Computed values

compound; symmetry; theory; result; observed
MgS; F-43m; r²SCAN+rVV10; E_f -1.65 eV per atom; MgS (Fm-3m): formation enthalpy -346 kJ/mol (298.15 K)
sodium yttrium niobium oxide NaY₂NbO₆; P2₁/c; r2SCAN; "density 5.10 g/cm³; E_compound − E_competing phases 41 meV/atom; E_coh 6.57 eV per atom"; -
manganese osmium silicide MnOsSi; Pnma; r²SCAN with spin-orbit coupling in second variation; r2SCAN orbital moment on the atom with the largest magnetic moment 0.049 μB; -
intermetallic TiFe₂; I4/mmm; r2SCAN; mean atomic volume 13.2 Å³ per atom; TiFe2 (P63/mmc): volume 13.00 Å³/atom (diffraction)
intermetallic Mn₃Zn₂; I4/mmm; r2SCAN; E_f -0.10 eV per atom; -
cubic Rb₂HfI₆; -; r²SCAN+rVV10; calculated E_gap 2.35 eV; -
barium europium hafnium oxide Ba₂Eu₂Hf₃O₁₀; I4/mmm; PBE; "density 8.25 g/cm³; E_compound − E_competing phases 24 meV/atom; E_coh 6.65 eV per atom"; -
barium europium bismuth oxide Ba₂EuBiO₆; Fm-3m; the Hubbard-I limit (on PBEsol, with multiplets scaled to measurement); "charge transfer energy Δ_CT from the occupied bands to the 4f shell 3.5 eV; mean lanthanide oxidation state in the Hubbard-I limit 3"; -
KBO₂; I-42d; r2SCAN; magnetic moment per atom 0.00 μ_B/atom; -
lead iron selenide PbFe₂Se₄; I4/m; r²SCAN+rVV10; E_f -0.38 eV per atom; -
CaGe2; P63mc; r2SCAN; magnetic moment per atom 0.00 μ_B/atom; -
double perovskite La₂MnCrO₆; -; PBE; "density 6.60 g/cm³; E_compound − E_competing phases 27 meV/atom; E_coh 6.19 eV per atom; total DOS at the Fermi energy 0.12 per eV per atom"; -
hollandite KCr₄O₈; -; PBEsol; "largest atomic magnetic moment 1.83 μB; saturation magnetization 0.76 T; abs(P(E_F)) 100 %; lowest energy among non-FM spin configurations, referenced to FM 15 meV per magnetic atom"; saturation moment per atom 0.68 μB
cesium potassium phosphide Cs₂KP; P6₃/mmc; r²SCAN+rVV10; magnetic moment per atom 0.00 μ_B/atom; -
barium cobalt oxide Ba₇Co₂O₁₀; Cmce; r2SCAN; "density 5.99 g/cm³; E_compound − E_competing phases 18 meV/atom; E_coh 5.18 eV per atom"; -
MnVS2; R3m; r²SCAN+rVV10; mean atomic volume 17.9 Å³ per atom; -